DFT results

θ-TaN [P-6m2] by rev-vdW-DF2 -> V/N 11 Å3/atom [measured: volume 10.78 Å³/atom (diffraction)]